DFT results

Calculations on LiFeSn2O6 (R3) (spins parallel) with DSH yield a net magnetization of 0.5 μ_B/atom.
With DFT (PBEsol), we obtain for PuCoC2 (Amm2) (biaxially strained by +0.75% in the (001) plane) a volume per atom of 12 Å³/atom.
Calculations on TiFe4In (F-43m) (biaxially strained by +0.8% in the (111) plane) with DFT (PBEsol) (remark: doubtful) yield a net magnetization of 1.0 μ_B/atom.
Calculations on Sn2P3O10 (Cm) with BEEF-vdW (remark: doubtful: the average over energy may be far from the value at the Fermi level itself, and can even change the other way) yield a DOS near EF (about ±0.4 eV) of 0.231 states/eV per atom.
With HSE06 hybrid DFT, we obtain for Mg2VO3 (Immm) a calculated energy gap of 3.3 eV.
Calculations on CrIr3 (Cmcm) with DFT (PBEsol) yield a DOS near EF (about ±0.4 eV) of 0.855 states/eV per atom.
With r2SCAN meta-GGA, we obtain for Nb2Ir3Co3 (P-6m2) (lattice parameters set to Mo2Ir3Co3 values) a net magnetization of 0.4 μ_B/atom.
With MACE-MPA-0 (machine-learned potential), we obtain for Hf4C3N (Cmmm) a volume per atom of 12 Å³/atom.
Calculations on cubic CaSiO3 perovskite (Pm-3m) (-4.5% uniaxial strain along [001]) with rMGGAC (remark: doubtful) yield a mh* (harmonic average over directions) of 0.933 m₀.
Calculations on W8Pt (I4/mmm) (4 GPa) with DFT (PBEsol) yield a volume per atom of 16 Å³/atom.
Calculations on 9R-barium metagermanate with DFT (PBEsol) yield a mh* (harmonic average over directions) of 1.733 m₀, a Hill-averaged shear modulus GH of 69.71 GPa, a Young's modulus (Voigt–Reuss–Hill average) of 175.9 GPa, an elastic stiffness coefficient c11 of 225.5 GPa and an elastic stiffness coefficient c12 of 76.80 GPa.
With r2SCAN meta-GGA, we obtain for Cu4AlGa2BS8 (C2) a calculated Eg^dir of 1.820 eV.
Calculations on Sc2PdCu (Fm-3m) with HSE06 hybrid DFT yield an elastic stiffness coefficient c44 of 41.16 GPa, a Poisson's ratio (Voigt–Reuss–Hill average) of 0.331, a polycrystalline P-wave velocity of 5.057 km/s, a transverse sound velocity vt of the polycrystalline aggregate of 2.544 km/s and a Debye temperature derived from elastic moduli of 325.8 K.
With vdW-DF3-opt1, we obtain for NbSnAs (P4/nmm) (lattice parameters set to NbGeAs values) a DOS near EF (about ±0.2 eV) of 0.294 states/eV per atom.
Calculations on ordered Si1.5Ge0.5C (Cmc21) (uniaxial strain ∥ [100]: +1%, transverse dimensions constant) with SCAN+rVV10 yield a mh* (harmonic average over directions) of 0.676 m₀.
Calculations on CsBiSSe (R3m) (-1.6% biaxial strain in the (0001) plane) with DFT (PBEsol) yield a volume per atom of 31 Å³/atom.
With MS1, we obtain for LiCuPb2Cl6 (R3) (remark: doubtful: it includes the strain energy of another functional's geometry) a formation energy of -1.1 eV atom⁻¹.
Calculations on W17O47 (P2/m) with DFT (PBEsol) yield a volume per atom of 13 Å³/atom. Measurements on it find a volume of 13.41 Å³/atom (diffraction).
Calculations on C7H3F2N (P21/m) (3 GPa) with DSH yield a calculated Eg^dir of 5.822 eV.
With SevenNet-l3i5 (machine-learned potential), we obtain for BaVMnP2 (I-4m2) (biaxially strained by -0.75% in the (001) plane) an elastic strain energy of 0.732 meV/atom and a mean in-plane stress σ∥ (positive = tensile) of -0.820 GPa.
Calculations on PtGeS (Pca21) with DFT (PBEsol) yield a calculated Eg^dir of 1.380 eV.
Calculations on LuSc5Se4Te4 (P-1) with DFT (PBEsol) yield a formation energy of -1.5 eV atom⁻¹.
With PET-OMat-S (machine-learned potential), we obtain for Li2MgSnTe4 (I-4) a formation energy of -0.7 eV atom⁻¹.
Calculations on Sr6ZnAl (Fmmm) with r2SCAN meta-GGA yield a DOS near EF (about ±0.4 eV) of 0.918 states/eV per atom.